Computed values

CsNaPd$_{4}$As$_{4}$ (Pmc2$_{1}$) was studied in r²SCAN, where its density equals 6.23 g/cm³, its energy above competing phases equals 34 meV/atom, its cohesive energy equals 3.46 eV/atom and its states at Fermi level equals 0.42 per eV per atom.
Within VASP (PBE, full mesh), the Te center in silicon of thickness 4 µm and doping density 1·10¹⁶ cm⁻³ is found to have a first level above the valence edge of 0.518 eV, a last level's depth under the conduction edge of 0.352 eV and a log10 of the dark current of -17.3 A/cm².
KCu3S2 (P-3m1) was studied in HSE, where its calculated band gap equals 2.35 eV. When KCu3S2 (C2/m) is measured, the band gap is 1.46 eV (powder, UV-vis absorption).
Within r²SCAN, Ni2Cu3Al6 (P-3m1) is found to have a net moment of 0.00 μB/atom.